Calculated properties

With DFT (PBE), we obtain for CuZnS2 in Pmc21 an electronic DOS in a window of about ±0.2 eV centered on the Fermi energy of 0.670 states/eV per atom.

Calculations on the yttrium scandium nitride Y2Sc3N5 in C2/m, no. 12 (+3% biaxial strain in the (100) plane) with PET-MAD-S 1.6+D3(BJ) (machine-learned potential) yield a strain energy E_s of 26.50 meV/atom and an average in-plane normal stress (+ tensile, − compressive) of 10.69 GPa.

Calculations on CaH2GeO4 in I-42d, no. 122 with r2SCAN meta-GGA yield a theoretical density of 3.631 g cm⁻³, a mean distance to the closest neighbouring atom of 1.430 angstrom, an a of 7.089 angstrom, a c-axis length of 6.506 angstrom and a ⟨d⟩ from the Ca site to its 8 NNs of 2.509 angstrom.

With DFT (PBEsol), we obtain for MoOSe in P213, no. 198 an atomic volume of 14.3 A^3/atom.

With DFT (PBEsol), we obtain for Ga6P5As in Cm, no. 8 a calculated band gap E_g of 1.36 eV.

Calculations on Zr3Si3N8 in R3 (-1.5% biaxial strain in the (0001) plane) with HSE06@PBE yield a calculated E_g (direct) of 3.933 eV.

Calculations on rock-salt lanthanum monoarsenide in Fm-3m, no. 225 with DFT-LDA (remark: doubtful) yield an electronic DOS in a window of about ±0.2 eV centered on the Fermi energy of 0.098 states/eV per atom.

With PBE0@PBE, we obtain for an ultrathin sheet of indium(II) selenide (InSe) a calculated E_g (direct) of 3.404 eV.

With GFN1-xTB (tight binding), we obtain for anti-CdI2-type dititanium monoxide an atomic volume of 12.5 A^3/atom.

With DFT (PBE), we obtain for RbCuTiN2 in P-4m2 (+3% uniaxial strain along [100], other dimensions held) a CBM effective mass of 0.41 m₀.

Experimentally, unstrained Nb4N3 (γ, I4/mmm) has a = 4.386, c = 8.683 Å. Experimentally, unstrained NbN0.75 (alloy, tetragonal, I4/mmm) has a density of 8.32 g/cm³ (300 K, 42.9 at.% N). Calculations on gamma-Nb4N3 in I4/mmm, no. 139 (-3.6% biaxial strain in the (001) plane) with DFT (PBEsol) yield an a of 4.196 angstrom, a c-axis length of 8.711 angstrom, a theoretical density of 8.959 g cm⁻³, a mean distance to the closest neighbouring atom of 2.098 angstrom, a shortest N–neighbor distance in the first coordination shell of 2.098 angstrom and a d_max from N to its first coordination shell of 2.180 angstrom.

With rev-vdW-DF2, we obtain for ordered W0.5Mo0.5S2 in P-6m2, no. 187 an atomic volume of 17.9 A^3/atom.

Experiment gives unstrained NaI (Fm-3m) a volume of 33.90 Å³/atom (diffraction). With MACE-MPA-0 (machine-learned potential), we obtain for NaI in Fm-3m (-1.5% uniaxial strain along [111]) an atomic volume of 34.7 A^3/atom.

Calculations on quartz-type aluminium arsenate with PBE0@PBE yield a calculated E_g (direct) of 6.846 eV.

With rSCAN, we obtain for B2 TiPt in Pm-3m, no. 221 (remark: doubtful: it includes the strain energy of another functional's geometry) a ΔE_f of -0.81 eV/atom.

Calculations on an ultrathin sheet of FeCoPBr (on the lattice of MnFePBr) with DFT (PBE) yield a net magnetic moment μ of 0.87 μB/atom.